We ran vdW-DF3-opt1 on Ti2Rh (No. 139) and found that its density of electronic states g(E) within roughly 0.4 eV on either side of the Fermi level is 0.657 states/eV per atom.
We ran BEEF-vdW on a neutral Fe-on-Zn antisite in FeNi9Zn2 (P4/mmm) (48-atom cell) and found that its density of electronic states g(E) within roughly 0.4 eV on either side of the Fermi level is 0.926 states/eV per atom, its spin polarisation of the electronic states near the Fermi level is -43.56 %, its net spin magnetisation per cell is 29.59 μ_B and its largest local spin magnetic moment μ_spin is 2.773 μ_B.
We ran PBEsol on Fe13Ge3 (Pm-3m) and found that its density of electronic states g(E) within roughly 0.4 eV on either side of the Fermi level is 0.974 states/eV per atom, its spin polarisation of the electronic states near the Fermi level is -1.03 % and its largest local spin magnetic moment μ_spin is 2.477 μ_B.
We ran LDA on Ca5Ag (No. 12) and found that its density of electronic states g(E) within roughly 0.4 eV on either side of the Fermi level is 1.120 states/eV per atom.
When ordered Sr0.5Ca0.5Ag (No. 123) is calculated with HSE06, the density of electronic states g(E) within roughly 0.4 eV on either side of the Fermi level is 0.607 states/eV per atom.
When Sr2CaPt4Ga3 (No. 21) is calculated with HSE03, the density of electronic states g(E) within roughly 0.4 eV on either side of the Fermi level is 0.407 states/eV per atom.
We ran SOGGA on the point defect Si_As in YFe4As2 (No. 136) (substitution level 1/8) and found that its density of electronic states g(E) within roughly 0.4 eV on either side of the Fermi level is 0.965 states/eV per atom, its spin polarisation of the electronic states near the Fermi level is -36.33 % and its largest local spin magnetic moment μ_spin is 2.288 μ_B.
When the neutral point defect Vac_V (site 1 of 2) in HfV3C4 (No. 166) (periodic cell with 32 atoms) is calculated with PBEsol, the density of electronic states g(E) within roughly 0.4 eV on either side of the Fermi level is 0.423 states/eV per atom.
When Zr2Ti2VN5 (R-3m) is calculated with SG4, the density of electronic states g(E) within roughly 0.4 eV on either side of the Fermi level is 0.497 states/eV per atom.
We ran HSE06 on the neutral point defect Ag_Cu in Ag5Cu2 (No. 12) (periodic cell with 35 atoms) and found that its density of electronic states g(E) within roughly 0.4 eV on either side of the Fermi level is 0.238 states/eV per atom.
When the point defect In_Mg (14-fold site) in Mg4Rh2AuCu (No. 166) (substitution level 1/16) is calculated with r²SCAN+SOC, the density of electronic states g(E) within roughly 0.4 eV on either side of the Fermi level is 0.373 states/eV per atom.
When the point defect Zn_Al in WAl12 (No. 204) (substitution level 1/24) is calculated with PBEsol, the density of electronic states g(E) within roughly 0.4 eV on either side of the Fermi level is 0.386 states/eV per atom.
When TiVRu (I4mm) is calculated with optB88-vdW, the density of electronic states g(E) within roughly 0.4 eV on either side of the Fermi level is 0.580 states/eV per atom.
We ran MS-B86bl on a neutral Te-on-In antisite in InBi2Te4 (R-3m) (28-atom cell) and found that its density of electronic states g(E) within roughly 0.4 eV on either side of the Fermi level is 0.355 states/eV per atom.
When VMo2TaS8 (No. 25) is calculated with rVV10, the density of electronic states g(E) within roughly 0.4 eV on either side of the Fermi level is 0.550 states/eV per atom.
When Ru2Te3 (No. 148) is calculated with AM05, the density of electronic states g(E) within roughly 0.4 eV on either side of the Fermi level is 0.733 states/eV per atom.
We ran HSE06 on TiPo (No. 194) and found that its density of electronic states g(E) within roughly 0.4 eV on either side of the Fermi level is 0.628 states/eV per atom.
We ran HSEsol on Co3PdN (No. 221) and found that its density of electronic states g(E) within roughly 0.4 eV on either side of the Fermi level is 0.185 states/eV per atom, its spin polarisation of the electronic states near the Fermi level is -69.06 % and its largest local spin magnetic moment μ_spin is 1.993 μ_B. In experiments on Co3PdN (Pm-3m), the ordered moment is 1.2 μB (film, for Co, magnetometry).
When the neutral point defect Nb_Zr in ZrTiNbN3 (No. 15) (periodic cell with 36 atoms) is calculated with r2SCAN, the density of electronic states g(E) within roughly 0.4 eV on either side of the Fermi level is 0.396 states/eV per atom.
When RuPtO4 (P21/c) is calculated with optB88-vdW, the density of electronic states g(E) within roughly 0.4 eV on either side of the Fermi level is 0.488 states/eV per atom.
We ran r2SCAN on Hf7TiC6N2 (Cm) and found that its density of electronic states g(E) within roughly 0.4 eV on either side of the Fermi level is 0.141 states/eV per atom.
When Zr2FeSi2 (No. 12) is calculated with PBEsol, the density of electronic states g(E) within roughly 0.4 eV on either side of the Fermi level is 0.629 states/eV per atom.
We ran PBEsol on Na substituting for In in Ti2InN (P63/mmc) (1 in 8) and found that its density of electronic states g(E) within roughly 0.4 eV on either side of the Fermi level is 0.563 states/eV per atom.
We ran r2SCAN on the point defect B_C in Hf2CSb (No. 166) (substitution level 1/7) and found that its density of electronic states g(E) within roughly 0.4 eV on either side of the Fermi level is 0.505 states/eV per atom.
When Ni12Sn3Bi (P4/mmm) is calculated with LDA (VWN), the density of electronic states g(E) within roughly 0.4 eV on either side of the Fermi level is 0.624 states/eV per atom.
We ran HSE06 on the neutral point defect Au_i in AuAg4In7 (No. 38) (periodic cell with 24 atoms) and found that its density of electronic states g(E) within roughly 0.4 eV on either side of the Fermi level is 0.308 states/eV per atom.
When the point defect Sn_In (site 1 of 2) in YZnIn6 (No. 123) (substitution level 1/24) is calculated with r2SCAN, the density of electronic states g(E) within roughly 0.4 eV on either side of the Fermi level is 0.456 states/eV per atom.
When Sc3Rh2Cu (No. 10) is calculated with SOGGA, the density of electronic states g(E) within roughly 0.4 eV on either side of the Fermi level is 0.606 states/eV per atom.
When the point defect Au_Ni (site 1 of 3) in PuNi3 (No. 166) (11.1% Au doping) is calculated with PBEsol, the density of electronic states g(E) within roughly 0.4 eV on either side of the Fermi level is 2.121 states/eV per atom, the spin polarisation of the electronic states near the Fermi level is 70.85 %, the net spin magnetisation per cell is 14.41 μ_B and the largest local spin magnetic moment μ_spin is 4.618 μ_B.
We ran optB88-vdW on the neutral point defect V_Si in Pd5SnSi (No. 123) (periodic cell with 28 atoms) and found that its density of electronic states g(E) within roughly 0.4 eV on either side of the Fermi level is 0.415 states/eV per atom.
When the point defect Hf_Nb in barium ferroniobate (No. 123) (substitution level 1/4) is calculated with r2SCAN (remark: not the ground state), the density of electronic states g(E) within roughly 0.4 eV on either side of the Fermi level is 0.057 states/eV per atom, the spin polarisation of the electronic states near the Fermi level is 59.95 % and the largest local spin magnetic moment μ_spin is 3.917 μ_B.
We ran MVS on TiO (P-62m) and found that its density of electronic states g(E) within roughly 0.4 eV on either side of the Fermi level is 0.161 states/eV per atom.